Computed values

Within DFT-PBEsol, rhombohedral YSc2In2N5 (R-3m, #166) is found to have a calculated maximum bandgap in the neighbourhood of the Fermi energy of 1.263 eV and a calculated HOMO-LUMO gap of 1.263 eV.
Hg substituting for Al (site 4 of 4) in GaAl2N3 (Cm) (1 in 12) was studied in DFT-PBEsol, where its calculated maximum bandgap in the neighbourhood of the Fermi energy equals 2.293 eV and its calculated HOMO-LUMO gap equals 0.000 eV. Measurements on GaAl2N3 (alloy, P63mc) find a band gap of 4.87 eV (film, optical transmittance and reflectance).
trigonal ZrSn3Se8 (P-3m1, #164) was studied in HSE03, where its calculated maximum bandgap in the neighbourhood of the Fermi energy equals 0.628 eV and its calculated HOMO-LUMO gap equals 0.628 eV.
A neutral missing N atom (next to 3 Al and 3 Y) in trigonal YInAlN3 (P3m1, #156) (supercell size: 24 atoms) was studied in AM05, where its calculated maximum bandgap in the neighbourhood of the Fermi energy equals 0.209 eV and its calculated HOMO-LUMO gap equals 0.000 eV.
Within PBE+D3, kyanite (Al2SiO5) (P-1, #2) is found to have a calculated maximum bandgap in the neighbourhood of the Fermi energy of 5.775 eV and a calculated HOMO-LUMO gap of 5.775 eV. Measurements on it find a band gap of 9.4 eV (kyanite, 300 K, normal-incidence specular reflectance).
Within HSE06@PBE, Zr substituting for Sn in cubic BaSnO3 (Pm-3m) (1 in 8) is found to have a calculated maximum bandgap in the neighbourhood of the Fermi energy of 2.945 eV and a calculated HOMO-LUMO gap of 2.945 eV. In the lab, undoped BaSnO3 (cubic perovskite, Pm-3m) shows a band gap of 2.95 eV (single crystal, optical transmission).
Within HSE06@PBE, a neutral missing Ge atom (site 1 of 2) in tetragonal HfZrGe2O8 (I-4, #82) (supercell size: 24 atoms) is found to have a calculated maximum bandgap in the neighbourhood of the Fermi energy of 3.241 eV, a calculated HOMO-LUMO gap of 2.131 eV, a M_tot per cell of 4 Bohr magnetons and a largest on-site spin moment of 0.432 Bohr magnetons.
Within SCAN, monoclinic MgZnO2 (Cm, #8) (-2% biaxial strain in the (10-10) plane) is found to have a calculated maximum bandgap in the neighbourhood of the Fermi energy of 2.135 eV and a calculated HOMO-LUMO gap of 2.135 eV. Experimentally, Mg0.5Zn0.5O (alloy) has a band gap of 4.5 eV (film).
A neutral interstitial H atom in willemite-II Si3N4 (supercell size: 28 atoms) was studied in r2SCAN+D3(BJ), where its calculated maximum bandgap in the neighbourhood of the Fermi energy equals 4.645 eV and its calculated HOMO-LUMO gap equals 0.000 eV. Measurements on undoped Si3N4 (amorphous) find a band gap of 5.0 eV (298 K).
A Sb-on-As substitution in rhombohedral Au3AsS3 (R3c, #161) (1 of 4 replaced) was studied in DFT-PBEsol, where its calculated maximum bandgap in the neighbourhood of the Fermi energy equals 1.131 eV and its calculated HOMO-LUMO gap equals 1.131 eV.
Within DFT-PBEsol, rhombohedral ScZnInO4 (R3m, #160) is found to have a calculated maximum bandgap in the neighbourhood of the Fermi energy of 1.835 eV and a calculated HOMO-LUMO gap of 1.835 eV.
Within DFT (LDA), a neutral K vacancy in K2PdCl4 (P4/mmm) (under +0.75% of biaxial strain in the (001) plane, 28-atom cell) (remark: doubtful: the result may have an error that comes from the set-up or the analysis) is found to have a calculated maximum bandgap in the neighbourhood of the Fermi energy of 1.459 eV. In the lab, undoped K2PdCl4 (P4/mmm) shows an optical gap of 1.83 eV (single crystal, 8 K, optical absorption).
triclinic MgH2MoO5 (P-1, #2) was studied in RPBE, where its calculated maximum bandgap in the neighbourhood of the Fermi energy equals 3.970 eV and its calculated HOMO-LUMO gap equals 3.970 eV.
An In-on-Sn substitution in tetragonal SnGeO4 (I-4m2, #119) (1 of 5 replaced) was studied in DFT-HSE06, where its calculated maximum bandgap in the neighbourhood of the Fermi energy equals 2.381 eV, its calculated HOMO-LUMO gap equals 0.000 eV, its M_tot per cell equals 1 Bohr magnetons and its largest on-site spin moment equals 0.181 Bohr magnetons.
A neutral missing O atom (3-fold site) in fergusonite YNbO4 (supercell size: 24 atoms) was studied in HSE06+D3(BJ)-ATM, where its calculated maximum bandgap in the neighbourhood of the Fermi energy equals 3.249 eV and its calculated HOMO-LUMO gap equals 1.857 eV. As measured, undoped YNbO4 (monoclinic fergusonite, C2/c) has a band gap of 4.55 eV (powder, UV-vis diffuse reflectance).
Ga3Al3P5As (Pmm2) was studied in HSE06+D3(BJ), where its calculated maximum bandgap in the neighbourhood of the Fermi energy equals 2.156 eV and its calculated HOMO-LUMO gap equals 2.156 eV.
Within PBE+D3(BJ), a Ga-on-Zn substitution in rhombohedral ZnSiN2 (R3m, #160) (1 of 7 replaced) is found to have a calculated maximum bandgap in the neighbourhood of the Fermi energy of 0.847 eV and a calculated HOMO-LUMO gap of 0.000 eV.
Within vdW-DF-C09, a neutral Mo-on-W antisite (site 2 of 3) in orthorhombic W3MoTe8 (Pmm2, #25) (supercell size: 24 atoms) is found to have a calculated maximum bandgap in the neighbourhood of the Fermi energy of 0.789 eV and a calculated HOMO-LUMO gap of 0.789 eV.
Within HSE06@PBE, a neutral O interstitial in SnPtSSe3 (Pm) (24-atom cell) is found to have a calculated maximum bandgap in the neighbourhood of the Fermi energy of 0.660 eV and a calculated HOMO-LUMO gap of 0.660 eV.
Within PBE+SOC, rhombohedral Ga3AlO6 (R3, #146) is found to have a calculated maximum bandgap in the neighbourhood of the Fermi energy of 3.388 eV and a calculated HOMO-LUMO gap of 3.388 eV. In the lab, Al0.5Ga1.5O3 (alloy, monoclinic beta, C2/m) shows a band gap of 5.15 eV (film, XPS energy loss onset).
InGa5N6 (P3m1) was studied in HSE06@PBE, where its calculated maximum bandgap in the neighbourhood of the Fermi energy equals 1.766 eV and its calculated HOMO-LUMO gap equals 1.766 eV.
Within HSE06@PBE, Sb substituting for Si in SiO2 (Fddd) (1 in 12) is found to have a calculated maximum bandgap in the neighbourhood of the Fermi energy of 3.735 eV, a calculated HOMO-LUMO gap of 1.940 eV, a M_tot per cell of 1 Bohr magnetons and a largest on-site spin moment of 0.193 Bohr magnetons. In the lab, undoped SiO2 (amorphous, fused silica) shows a band gap of 9.0 eV (298 K).
A N-on-O substitution in trigonal H2NiO2 (P-3m1, #164) (biaxial ε∥ = +0.75% on (0001), 16.7% N) was studied in DFT-HSE06 (remark: doubtful), where its calculated maximum bandgap in the neighbourhood of the Fermi energy equals 3.049 eV. Experimentally, H2NiO2 (P-3m1) has an optical gap of 3.7 eV (approximate, p-type, discharged electrode material, optical absorption).
Within DFT-PBEsol, neutral interstitial Na in orthorhombic NaNO2 (Imm2, #44) (supercell size: 32 atoms) is found to have a calculated maximum bandgap in the neighbourhood of the Fermi energy of 2.230 eV and a calculated HOMO-LUMO gap of 0.000 eV. Experimentally, undoped NaNO2 (Imm2) has an optical gap of 3.22 eV (77 K, optical absorption onset).
A neutral Ge vacancy in GeSi2N4 (P21/m) (28-atom cell) was studied in HSEsol (remark: doubtful: the moment doesn't fit the electron count, so bands are partly filled on this k-mesh), where its calculated maximum bandgap in the neighbourhood of the Fermi energy equals 3.474 eV, its calculated HOMO-LUMO gap equals 0.000 eV, its M_tot per cell equals 3 Bohr magnetons and its largest on-site spin moment equals 0.774 Bohr magnetons.
rhombohedral SnSi4C5 (R3m, #160) was studied in DFT-PBEsol, where its calculated maximum bandgap in the neighbourhood of the Fermi energy equals 0.322 eV and its calculated HOMO-LUMO gap equals 0.322 eV.
Within HSEsol, an atomically thin sheet of WTe2 is found to have a calculated maximum bandgap in the neighbourhood of the Fermi energy of 1.744 eV and a calculated HOMO-LUMO gap of 1.744 eV.
A neutral In-on-Ga antisite (site 2 of 2) in InGa2Al3N6 (P3m1) (36-atom cell) was studied in DFT-PBEsol, where its calculated maximum bandgap in the neighbourhood of the Fermi energy equals 1.031 eV and its calculated HOMO-LUMO gap equals 1.031 eV.
A neutral N vacancy (next to 3 Al and 1 In) in InAl2N3 (Cmc21) (24-atom cell) was studied in mBJ, where its calculated maximum bandgap in the neighbourhood of the Fermi energy equals 2.151 eV and its calculated HOMO-LUMO gap equals 0.000 eV.
A neutral As vacancy (site 3 of 3) in Al2PAs (Cm) (48-atom cell) was studied in HSEsol, where its calculated maximum bandgap in the neighbourhood of the Fermi energy equals 0.673 eV, its calculated HOMO-LUMO gap equals 0.456 eV, its M_tot per cell equals 1 Bohr magnetons and its largest on-site spin moment equals 0.062 Bohr magnetons.
Within DFT-r2SCAN, an O-on-N substitution in rhombohedral Li5NCl2 (R-3m, #166) (1 of 4 replaced) is found to have a calculated maximum bandgap in the neighbourhood of the Fermi energy of 2.671 eV and a calculated HOMO-LUMO gap of 0.000 eV.
Within HSE06@PBE, monoclinic InGaAl4N6 (Cm, #8) is found to have a calculated maximum bandgap in the neighbourhood of the Fermi energy of 3.562 eV and a calculated HOMO-LUMO gap of 3.562 eV.